NbSI2 (#5)
functional: MS2
calculated band gap: 0.86 eV

PdZn (Pmmn)
functional: HSE06
density of states within about 0.2 eV of the Fermi level: 0.243 states/eV per atom
mean Fermi velocity: 10.41 10⁵ m/s
shear modulus (Hill average): 23.13 GPa
Young's modulus (Hill average): 65.28 GPa
Poisson's ratio (Hill average): 0.411
longitudinal speed of sound in a polycrystal: 3.967 km/s

Ca3SnSe4 (#123)
functional: sX-LDA
calculated band gap: 0.60 eV

HfFe6Ir (#123)
functional: WC
density of states within about 0.2 eV of the Fermi level: 0.743 states/eV per atom
spin polarisation near the Fermi level: 0.75 %
largest spin moment on one atom: 2.552 μB
orbital moment of the most magnetic element: 0.089 μB

Mn2CoFe3 (Cmmm)
functional: SevenNet-l3i5 (machine-learned potential)
volume: 10.7 Å³/atom

MgSnPBi (#24)
functional: TPSS
formation energy: -0.14 eV/atom

Na3OsS4 (#139)
functional: LDA
remark: doubtful: it includes the strain energy of another functional's geometry
formation energy: -0.65 eV/atom

Hf5In2N3 (#166)
functional: PBEsol
density of states within about 0.2 eV of the Fermi level: 0.369 states/eV per atom

Ta2Mo4C3 (C2/m), -2.4% biaxial strain in the (001) plane
functional: r2SCAN
volume: 12.6 Å³/atom

Co7Pt (Fmm2)
functional: PET-OMat-S (machine-learned potential)
lowest optical phonon at the zone centre (negative if imaginary): 109.9 cm⁻¹

ordered In0.5Al0.5As0.5Sb0.5 (#26), on the lattice of InAlPSb
functional: r2SCAN
elastic Debye temperature: 269.0 K

KLi2LaBi2 (#164)
functional: HSE06
formation energy: -0.84 eV/atom

Ba2LaRuO6 (#148)
functional: TASK
largest spin moment on one atom: 2.177 μB
experiment: Ba2LaRuO6 (P-1): ordered moment = 1.96 μB (powder, for Ru, neutron diffraction)

C6H12N2O4Sn (#15)
functional: rVV10
remark: doubtful
mean electron effective mass: 6.47 m_e

MgAl2SiO6 (#148)
functional: r2SCAN
bulk modulus: 213 GPa

Fe3Co3Pt2Ni2 (#6)
functional: WC
net magnetic moment: 1.57 μB/atom